compound, space group, case, experimental value, theory, remark, result
rocksalt strontium telluride, "Fm-3m, No. 225", -, -, DFT (r2SCAN), -, E_form -2.04 eV atom⁻¹
ordered Hf0.75Ti0.25O2, "P-4m2, No. 115", -, -, DFT-PBE, doubtful, hole effective mass (harmonic mean over directions) 1.259 m_0
LiAuSb, "F-43m, No. 216", -, -, DFT (LDA), -, average volume per atom 20.5 Å³/atom
Sc2YAlN4, "Cm, No. 8", cell parameters taken from Sc2InAlN4, -, DFT-PBE, doubtful: the gap is so narrow that the bands may be inverted, conduction-band effective mass 0.26 m_0
HfMoN2, "Pnnm, No. 58", "ε_[010] = +1%, uniaxial", -, PET-OMAD-S (machine-learned potential), -, average volume per atom 10.8 Å³/atom
perovskite yttrium chromite, -, sheared by +3.6% between the [100] and [001] axes, "YCrO3 (Pnma): ordered moment 2.45 μB (for Cr, at 12 K, by neutron diffraction, on a powder)", DFT-PBE, not the ground state, highest spin magnetic moment among all atomic sites 2.929 μ_B
WGeSi, "I4mm, No. 107", "ε_[110] = -2.4%, uniaxial", -, PET-OMat-S (machine-learned potential), -, average volume per atom 14.3 Å³/atom
HfWTi2O8, "Pmmm, No. 47", -, -, DFT-PBE, -, average volume per atom 11.5 Å³/atom
HCoSe2, "Cmcm, No. 63", at p = 5 GPa, -, DFT (r2SCAN), -, average volume per atom 15.6 Å³/atom
K2NiF4-type Rb2MgF4, "I4/mmm, No. 139", -, -, PET-MAD-S 1.6 (machine-learned potential), -, G_VRH 25.01 GPa; Young's modulus (Voigt–Reuss–Hill average) 63.54 GPa; elastic constant C11 89.16 GPa; elastic constant C12 29.41 GPa; elastic constant C13 24.28 GPa; elastic constant C33 81.22 GPa
MgCd4ZnS6, "P3m1, No. 156", ε_biax = +2.4% in the (10-10) plane, -, GLLB-SC, -, conduction-band effective mass 0.20 m_0
AgYF2I2, "R3m, No. 160", -, -, PBE+D3(BJ), doubtful, ε∞ (isotropic average) 4.212; polarization-averaged long-wavelength refractive index 2.052
MnFeNi2, "Pmmm, No. 47", -, -, DFT-PBE, doubtful: it includes the strain energy of another functional's geometry, E_form -0.04 eV atom⁻¹
WPF, "P-6m2, No. 187", -, -, PBE+D3(BJ), -, E_form -0.36 eV atom⁻¹
Nb3GeO8, "P4/mmm, No. 123", -, -, DFT-PBE, -, E_form -2.16 eV atom⁻¹
Ge2C, "P3m1, No. 156", cell parameters taken from Si2C, -, SCAN, -, density of states within about 0.4 eV of the Fermi energy 0.120 states/eV per atom